Computed values

Calculations on Ta4NbC5 (R-3m) with DFT (PBE) yield a lattice constant a of 3.165 Å, a lattice constant c of 38.76 Å, a density of 12.98 g/cm³ and a mean distance to the nearest neighbour of 2.234 Å.
With MACE-MPA-0 (machine-learned potential), we obtain for willemite-II silicon nitride a lowest optical phonon at the zone centre (negative if imaginary) of 274.6 cm⁻¹.
With DFT (PBEsol), we obtain for rhombohedral ZnSiO₃ (zinc metasilicate) (R32) (remark: doubtful) a hole mass (harmonic mean over directions) of 1.281 m_e.
With DFT (r2SCAN), we obtain for trigonal Cu₂AlGaO₄ (P-3m1) a mean electron effective mass of 0.56 electron masses.
Calculations on trigonal PbZn₃Te₄ (P3m1) with optB88-vdW yield a hole mass (harmonic mean over directions) of 0.359 m_e.
Calculations on orthorhombic Ge₅Sn₇ (Pmm2) with rVV10 (remark: doubtful: it includes the strain energy of another functional's geometry) yield a formation energy of 0.07 eV per atom.
With r²SCAN+D3(BJ), we obtain for monoclinic WZrS₂Se₂ (Pm) a density of states within about 0.4 eV of the Fermi level of 0.468 states/eV per atom.
Calculations on CaBaO4 (P21/c) with DFT (PBEsol) (remark: doubtful) yield a hole mass (harmonic mean over directions) of 1.166 m_e.
With DFT (PBE), we obtain for tetragonal Mg₂Cu₃O₅ (I-4m2) a density of states within about 0.2 eV of the Fermi level of 0.847 states/eV per atom and a largest spin moment on one atom of 0.000 μB.
Calculations on RuGe2 (Cmce) (-2% biaxial strain in the (001) plane) with DFT (r2SCAN) yield a volume of 16.0 Å³ per atom.
Calculations on cubic PtFeNi₆ (Fm-3m) ((001) biaxial strain, ε_∥ = +1.5%, ε_⊥ = 0) with DFT (PBEsol) yield a calculated band gap of 0.00 eV.
With PBEsol+D3(BJ), we obtain for cubic LAO (Pm-3m) (+0.8% isotropic strain within the (001) plane) a volume of 10.7 Å³ per atom. When unstrained LaAlO3 (Pm-3m) is measured, the volume is 11.08 Å³/atom (diffraction).
Calculations on tetragonal In₂AlP₂Sb (I-4m2) (+0.75% isotropic strain within the (001) plane) with PET-MAD-S 1.6 (machine-learned potential) (remark: without LO-TO splitting) yield a highest zone-center phonon frequency of 378 cm⁻¹.
Calculations on PtNiSi2 (Pmn21) (+0.8% biaxial strain in the (100) plane) with DFT (PBE) yield a longest distance from Ni to its first shell of neighbours of 2.842 Å and a strain normal to the (100) plane of -0.973 %.
With LAK, we obtain for rhombohedral MgSiPAs (R3m) (-1.5% isotropic strain within the (0001) plane) a volume of 22.3 Å³ per atom.
With PET-OMat-S (machine-learned potential), we obtain for ZnRhP2 (R3m) a volume of 19.1 Å³ per atom.
Calculations on rhombohedral Al₂AsSb (R3m) (+0.5% isotropic strain within the (0001) plane) with WC yield a calculated band gap of 0.36 eV.
With DFT (PBEsol), we obtain for NaCl-type cadmium telluride a density of states within about 0.2 eV of the Fermi level of 0.452 states/eV per atom and a mean Fermi velocity of 5.504 10⁵ m/s.
Calculations on hexagonal Na₃LiS₄ (P-6m2) (-3% [0001] uniaxial strain) with DFT (PBEsol) yield a lowest optical phonon at the zone centre (negative if imaginary) of -69.71 cm⁻¹.
Calculations on PdMn2O4 (Pbam) with DFT (r2SCAN) yield a net magnetic moment of 0.00 μB per atom.
Calculations on a nanosheet of HfPtSe₁₀ (lattice parameters set to HfZrSe₁₀ values) with DFT-LDA yield a mean distance to the nearest neighbour of 2.565 Å, a height between the outermost atoms of 4.586 Å and a mean distance from the Pt site to its 8 nearest neighbours of 2.666 Å.
With rev-vdW-DF2, we obtain for graphite (carbon) (P6₃/mmc) (-1% isotropic strain within the (0001) plane) a lowest optical phonon at the zone centre (negative if imaginary) of 47.40 cm⁻¹.
With MACE-MPA-0 (machine-learned potential), we obtain for orthorhombic Hf₃SnO₈ (Amm2) a volume of 11.4 Å³ per atom.
Calculations on trigonal Cd₂Hg₆S₅Se₃ (P3m1) with PET-OMat-S (machine-learned potential) yield a formation energy of -0.26 eV per atom.